DFT results

compound & symmetry & system & measured & functional & remark & result \\
\hline
HgPb3S2Se2 & #160 & - & - & HISS & - & calculated band gap 1.40 eV \\
BaInBi & P3m1 & - & - & DFT (PBEsol) & - & bulk modulus 31 GPa \\
Na2SbTe4Y & #10 & - & - & hybrid DFT (HSE06) & - & calculated band gap 1.42 eV \\
Cd3O4Zn & #215 & -1% equibiaxial strain in (110) & unstrained Cd3O4Zn (alloy, Fm-3m): optical gap 2.8 eV & HISS & - & calculated band gap 2.02 eV \\
NaSTl & #156 & - & - & DFT (PBEsol) & - & static dielectric constant 12.0 \\
AlB2N3 & #44 & - & - & SG4 & - & volume 7.2 Å³ per atom \\
Br3CsPd & #12 & +1.5% equibiaxial strain in (100) & - & M06-SX & - & calculated band gap 3.15 eV \\
Al5As4P & #44 & - & - & DFT (r2SCAN) & doubtful & electron effective mass 0.32 electron masses \\
MoTi2 & #139 & - & - & RPA@PBEsol & doubtful: it includes the strain energy of another functional's geometry & formation energy -0.01 eV per atom \\
BaNbRhAs2 & I-4m2 & - & - & hybrid DFT (HSE06) & - & calculated band gap 0.00 eV \\
CaBi2ZrO6 & R3 & at 6 GPa & - & DFT (LDA) & - & volume 13.7 Å³ per atom \\
AgScZn2 & #225 & - & - & DFT (r2SCAN) & - & volume 16.4 Å³ per atom \\
Ga3Al3P2Sb4 & P3m1 & +1.5% uniaxial strain along [11-20] & - & GAM & - & energy relative to the unstrained cell 1.278 meV/atom; uniaxial stress, positive in tension 1.157 GPa \\
bct Sn & #139 & - & volume 29.51 Å³/atom (diffraction) & PET-MAD-S 1.6 (machine-learned potential) & - & volume 27.0 Å³ per atom \\
F4In2V & #139 & - & - & DFT (PBEsol) & - & formation energy -1.96 eV per atom \\
Cu3Ge2Ir4 & #164 & - & - & DFT (r2SCAN) & - & calculated band gap 0.00 eV \\
BiBr6KNa2 & #146 & +0.8% equibiaxial strain in (0001) & - & HISS & - & volume 34.5 Å³ per atom \\
Mg4S5Zn & #160 & - & - & DD-RSH-CAM+SOC & - & calculated smallest direct gap 4.856 eV \\
Co2GaHf & #123 & -1.5% equibiaxial strain in (001) & - & DFT (r2SCAN) & - & volume 13.2 Å³ per atom \\
Au2In4Pd & #166 & - & - & DFT (PBEsol) & - & formation energy -0.29 eV per atom \\
GeLaNRu & #129 & - & - & DFT (PBEsol) & - & density 7.969 g/cm³; mean distance to the nearest neighbour 2.136 Å; lattice constant a 3.995 Å; lattice constant c 8.529 Å; mean distance from the Ru site to its 4 nearest neighbours 2.403 Å \\
B2NP & #115 & +1.6% equibiaxial strain in (001) & - & DFT (PBEsol) & - & volume 8.8 Å³ per atom \\
chalcopyrite As2SiZn & #122 & - & thermal conductivity 0.14 W/(cm K) (300 K), thermal conductivity 14 W/(m K) (298 K), thermal conductivity 14 W/(m K) (300 K) & DFT (r2SCAN) & - & lowest optical phonon at the zone centre (negative if imaginary) 81.23 cm⁻¹; mean lattice thermal conductivity at 300 K 21.80 W/(m K); lattice thermal conductivity across the c axis at 300 K 22.02 W/(m K); lattice thermal conductivity along the c axis at 300 K 21.38 W/(m K); mean lattice thermal conductivity at 300 K with a single isotope of each element 22.70 W/(m K) \\
rhombohedral BaBiO3 & - & biaxially strained by +2.25% in the (11-20) plane, cell otherwise fixed & - & DFT (r2SCAN) & doubtful: the cells may differ in a second way, such as a distortion that only some of them made, so their differences needn't come from the stated change & energy relative to the unstrained cell 11.74 meV/atom \\